Calculated properties

r2SCAN+rVV10 run on TlIn₂F₇ (Immm) finished: bulk modulus = 60 GPa
r²SCAN run on Ba₄Tb₈Rh₁₂Ir₁₁ (P2/m) (remark: 4f levels left out) finished: calculated band gap = 0.00 eV
r2SCAN+U run on KNi₂AlO₆ (P3̄1m) finished: formation energy = -1.66 eV/atom
evGW0 from r2SCAN run on Sr₃B₂N₄ (I4/mmm) finished: least direct gap by evGW0 = 3.81 eV
r²SCAN run on Gd₇Ti₅O₂₀ (Pm) (remark: the magnetic order is undecided) finished: largest atomic moment = 6.87 μB, magnetisation = 0.16 T, lead of parallel spins over the best other order = -3 meV per magnetic atom
HSE06 run on zinc-blende ZnO finished: calculated least direct gap = 2.43 eV; vs experiment: band gap = 3.27 eV (zinc blende)
r²SCAN run on Sc₃Zr₄Pd₄ (I4/mmm) (remark: the magnetic order is undecided) finished: net magnetic moment = 0.14 μB/atom
r2SCAN+rVV10 run on Ca₂SnBr₆ (R3̄m) finished: density = 3.83 g/cm³, energy above competing phases = 19 meV/atom, cohesive energy = 3.66 eV/atom
r²SCAN run on Sr₃Ir₂O₉(101̄4) surface (R3̄c) finished: surface energy = 0.68 J/m2
PBEsol, at the ground state's structure run on LaY(BO₃)₂ (Pmc2₁) finished: estimated depth of Ce³⁺'s 5d level below the conduction band = 0.06 eV
HSE06+MBD-FI (on r2SCAN+D4's structures) run on SbAsSeS₂ (P2₁/c), scheme: MBD-FI, parts: layers finished: exfoliation energy in HSE06+MBD-FI = 14.9 meV/Å²
r²SCAN run on PrPaO₄ (R3̄m) finished: volume = 13.9 Å³/atom
r²SCAN run on W5Si3-type Cr₅Si₃ finished: volume = 12.2 Å³/atom; vs experiment: volume = 12.18 Å³/atom (diffraction)
r2SCAN+rVV10 run on AcO (R3m) finished: net magnetic moment = 0.01 μB/atom
r²SCAN run on ReAu₅Bi₃Sb₉ (P3̄) finished: formation energy = 0.01 eV/atom
r²SCAN run on Y4GaTe3 (Cmcm) finished: density = 6.01 g/cm³, energy above competing phases = 55 meV/atom, cohesive energy = 4.63 eV/atom, states at Fermi level = 0.55 per eV per atom
r2SCAN+rVV10 run on CaMgZr₁₂O₂₆ (R3̄) finished: volume = 11.6 Å³/atom
r²SCAN run on Zr32BC24N7 (Pmmm) finished: bulk modulus = 237 GPa
rev-vdW-DF2 run on BiSe₂ (P3̄m1) finished: net magnetic moment = 0.00 μB/atom
r²SCAN run on Li₂ZnGeS₄ (Pmn2₁) finished: formation energy = -1.03 eV/atom
r²SCAN run on LiV₆Cu₇ (C2/m) finished: net magnetic moment = 0.00 μB/atom
RPBE run on Ta2Ga5Al (I-4m2), (114) surface finished: adsorption energy of C by RPBE = 2.39 eV
HSE06, as a correction to r2SCAN+rVV10 run on Lu2Sc2C3 (I213), (100) surface finished: ionisation energy by HSE06 at the most stable face = 3.40 eV, electron affinity by HSE06 = 2.30 eV
r2SCAN+rVV10 run on Si₃PH (P3m1) finished: density = 2.05 g/cm³, energy above competing phases = 79 meV/atom, cohesive energy = 4.07 eV/atom
r2SCAN+U run on Ag₁₂Mo₄O₁₇ (P2/m) finished: shear modulus = 13 GPa, Young's modulus = 38 GPa
r²SCAN run on HeCaSc₄Ru₆As₆ (R3m), non-spin-polarized finished: volume = 16.3 Å³/atom
r²SCAN run on Nb₃Cu(110) surface (P4/nmm) finished: surface energy = 2.16 J/m2
HSE06 run on GaVO₄ (Cmcm) finished: calculated band gap = 4.88 eV
r2SCAN+rVV10 run on Cs₃K(TeO₃)₂ (P1̄) finished: volume = 23.2 Å³/atom
HSE06 run on Ca3Ga2Te2O12 (P1) finished: calculated band gap = 3.38 eV
DD-RSH-CAM with spin-orbit coupling run on Ga₂₃Si₂As₁₂P₁₁ (P3m1) finished: calculated band gap = 0.75 eV
r2SCAN+U run on MgNi2O4 (I41/amd) finished: density = 4.90 g/cm³, energy above competing phases = 37 meV/atom